crystal  symmetry  case  theory  remark  result  measured
β-CuI  P6$_{3}$mc, No. 186  -  MS2  -  theoretical smallest direct gap 1.472 eV  CuI (sphalerite, F-43m): band gap = 3.06 eV (298 K)
Co5Pd3  P-6m2  -  DFT (PBE)  -  net magnetization 1.19 μB/atom  -
GaB5N3P3  P-6m2  at 2 GPa  GFN1-xTB (tight binding)  doubtful: it relaxed to a cell whose proportions differ from the given one's by over 8%  V/N 11.9 Å^3/atom  -
orthorhombic ordered CdSnS$_{1.5}$Te$_{0.5}$  Pmmm, No. 47  -  PET-OMat-S (machine-learned potential)  -  wavenumber of the lowest-lying optical phonon at the Brillouin zone centre (negative if imaginary) -86.46 cm⁻¹  -
hexagonal Cr$_{5}$TaN$_{6}$  P$\bar{6}$m2, No. 187  -  PET-OMAD-S (machine-learned potential)  -  V/N 8.4 Å^3/atom  -
trigonal Sn$_{2}$NbS$_{5}$Se  P3m1, No. 156  -  PBE+D3(BJ)  -  formation energy from the elements -0.65 eV per atom  -
monoclinic In4GaAlP6  Cm  -  r2SCAN meta-GGA  -  CBM effective mass 0.13 mₑ  -
WSeTe  -  two-dimensional (2D) nanosheet, +2% uniaxial strain in its plane, at right angles to a shortest lattice vector  MACE-MPA-0 (machine-learned potential)  -  energy relative to the unstrained structure 4.282 meV per atom; uniaxial stress (tension positive) 2.000 N/m  -
hexagonal Zr$_{3}$P$_{2}$S$_{3}$  P$\bar{6}$2m, No. 189  -  LAK  -  density of states within about 0.2 eV of the Fermi energy 0.146 states/eV per atom  -
PbTe  -  two-dimensional (2D) nanosheet  GLLB-SC  -  theoretical energy band gap 1.42 eV  -
monoclinic Nb$_{4}$Ta$_{2}$C$_{3}$  C2/m, No. 12  C2/m order with 39% unlike pairs  DFT-LDA  -  density of states within about 0.2 eV of the Fermi energy 0.391 states/eV per atom; relative energy taking the C2/m atomic ordering with 50% unlike-species pairs as zero 0.592 meV per atom  -
rhombohedral SnSrO$_{3}$  R$\bar{3}$, No. 148  -3% uniaxial strain along [0001]  DFT (PBEsol)  -  energy relative to the unstrained structure 5.300 meV per atom; uniaxial tensile stress (negative in compression) -3.698 GPa  -
cubic TiBaO$_{3}$  Pm$\bar{3}$m, No. 221  -  DFT (PBEsol)  doubtful  harmonic mean of the directional hole effective masses 1.110 mₑ  -
AlNb$_{2}$C MAX phase  P6$_{3}$/mmc, No. 194  -2% biaxial strain in the (11-20) plane  DFT (PBE)  -  lattice strain Δd/d$_{0}$ of the (11$\bar{2}$0) planes 1.477 %  -
trigonal ordered TaS$_{0.5}$Se$_{1.5}$  P3m1, No. 156  -  PBE+D3(BJ)  -  V/N 20.3 Å^3/atom  -
trigonal TaSi$_{3}$C$_{4}$  P3m1, No. 156  -  PET-OMat-S (machine-learned potential)  without LO-TO splitting  highest-frequency Γ mode without LO–TO splitting 844 cm⁻¹  -
rhombohedral Al$_{2}$SrB$_{2}$O$_{7}$  R32, No. 155  -  r2SCAN+rVV10  -  V/N 13.9 Å^3/atom  volume = 13.84 Å³/atom (diffraction)
rock-salt CaS  Fm-3m  -  DFT (PBEsol)  -  V/N 22.4 Å^3/atom  volume = 23.03 Å³/atom (diffraction)
rutile MgF$_{2}$  -  +0.5% biaxial strain in the (001) plane  DFT (PBEsol)  without LO-TO splitting  highest-frequency Γ mode without LO–TO splitting 500 cm⁻¹  unstrained MgF2 (rutile, P42/mnm): highest zone-centre phonon = 511.2 cm⁻¹ (single crystal, 300 K, Raman spectroscopy)
trigonal PdFe$_{3}$  P$\bar{3}$m1, No. 164  -  PET-OMat-S (machine-learned potential)  -  V/N 12.0 Å^3/atom  PdFe3 (Pm-3m): volume = 13.91 Å³/atom (diffraction)
tetragonal AlAgPtNi  P4mm, No. 99  -  DFT (PBE)  -  compression modulus 146 GPa  -
rhombohedral BiNaS$_{2}$  R$\bar{3}$m, No. 166  -  HSE06@PBE  -  theoretical energy band gap 2.11 eV  BiNaS2 (alloy, Fm-3m): band gap = 1.4 eV (nanostructure, optical absorption)
trigonal ZnCoO$_{2}$  P3m1, No. 156  -  DFT (PBEsol)  not the ground state; doubtful  density of states within about 0.2 eV of the Fermi energy 0.397 states/eV per atom; degree of spin polarisation around E$_{F}$ -93.99 %  -
19H-SiC  -  -  MACE-MPA-0 (machine-learned potential)  -  formation energy from the elements -0.28 eV per atom  SiC (β, cubic, F-43m): formation enthalpy = -65.3 kJ/mol (298 K)
monoclinic Mo$_{2}$Nb$_{3}$N$_{5}$  C2/m, No. 12  -  DFT (PBE)  -  theoretical energy band gap 0.00 eV  -
orthorhombic ordered Ta$_{0.5}$Nb$_{0.5}$N  Fdd2, No. 43  -  PET-OMat-S (machine-learned potential)  -  Hill shear modulus 220.3 GPa; Hill-averaged Young's modulus 541.2 GPa; maximum zone-centre vibrational frequency of the computational cell 643.8 cm⁻¹; E − E(Pmm2 ordering) -1.211 meV per atom; VRH Poisson's ratio 0.228; v$_{L}$ (polycrystal) 7.423 km s⁻¹  -
tetragonal GeO$_{2}$  -  +2.25% shear strain between [110] and [001]  rigid-ion Morse (force field)  -  wavenumber of the lowest-lying optical phonon at the Brillouin zone centre (negative if imaginary) 215.0 cm⁻¹  -
tetragonal CrWO$_{4}$  P$\bar{4}$2$_{1}$m, No. 113  -1.5% biaxial strain in the (110) plane  r2SCAN meta-GGA  -  maximum local spin moment 2.037 μ_B  -
ReWS$_{2}$Se$_{2}$  -  two-dimensional (2D) nanosheet  PW91  doubtful: it includes the strain energy of another functional's geometry  formation energy from the elements -0.45 eV per atom  -
cubic ordered Ba$_{0.5}$Sr$_{0.5}$TiO$_{3}$  Fm$\bar{3}$m, No. 225  -  DFT-LDA  -  compression modulus 198 GPa  -
cubic MnNa$_{6}$Cl$_{8}$  Fm$\bar{3}$m, No. 225  +3% uniaxial strain along [110]  PBE0  -  maximum local spin moment 4.487 μ_B  -
monoclinic As$_{2}$Se$_{3}$  C2/m, No. 12  -  r2SCAN+D4  -  V/N 24.3 Å^3/atom  volume = 23.13 Å³/atom (diffraction)